DFT results

BaMnSb2 (space group I4/mmm), -1.5% uniaxial strain along [001]
functional: optB86b-vdW
highest spin moment of any atom: 3.559 Bohr magnetons
measured: BaMnSb2 (I4/mmm): ordered moment = 3.95 μB (for Mn, at 4 K, by neutron diffraction, on a single crystal)

MnO₈Sr₃V (space group R3m, rhombohedral)
functional: HSE06
highest spin moment of any atom: 1.783 Bohr magnetons

FeGaNb (space group Pnma, orthorhombic)
functional: PBE
highest spin moment of any atom: 2.050 Bohr magnetons

As₂K₂PbV (space group Ibam, orthorhombic)
functional: PBE
highest spin moment of any atom: 1.330 Bohr magnetons

Cl₂Fe (space group C2/m, monoclinic), +1.5% [010] uniaxial strain, lateral dimensions fixed
functional: WC
remark: not the ground state
highest spin moment of any atom: 3.471 Bohr magnetons
measured: unstrained Cl2Fe (hexagonal, R-3m): ordered moment = 4.4 μB (for Fe, neutron diffraction)

CaMg4Nd (space group R3m)
functional: PBEsol
highest spin moment of any atom: 3.303 Bohr magnetons

CdCl₄Ni (space group I4̄, tetragonal)
functional: PBE+U
highest spin moment of any atom: 1.544 Bohr magnetons

Co₃Ni₃Pt₂ (space group P4mm, tetragonal)
functional: LDA
highest spin moment of any atom: 1.755 Bohr magnetons

VSe (space group Cmcm)
functional: rSCAN
highest spin moment of any atom: 2.380 Bohr magnetons

Se₄VZr (space group P4/mmm, tetragonal)
functional: r²SCAN
highest spin moment of any atom: 2.022 Bohr magnetons

Cr₂NaO₄ (space group I4₁/amd, tetragonal), with the lattice vectors of NaMo₂O₄
functional: PBEsol
highest spin moment of any atom: 2.321 Bohr magnetons

O₁₃V₆ (space group C2/m, monoclinic)
functional: HSE03
highest spin moment of any atom: 0.815 Bohr magnetons

Ca₄Mn₂O₁₁Sc₂ (space group P4/mmm, tetragonal)
functional: HSEsol
remark: not the ground state
highest spin moment of any atom: 2.482 Bohr magnetons

NdOI (space group P4/nmm), at 8 GPa
functional: LDA (VWN)
highest spin moment of any atom: 3.007 Bohr magnetons

Bi₂Fe₂K₂O₇ (space group P3̄m1, trigonal)
functional: r²SCAN
highest spin moment of any atom: 3.950 Bohr magnetons

CuNi5F12 (space group Cmmm)
functional: r²SCAN
highest spin moment of any atom: 1.750 Bohr magnetons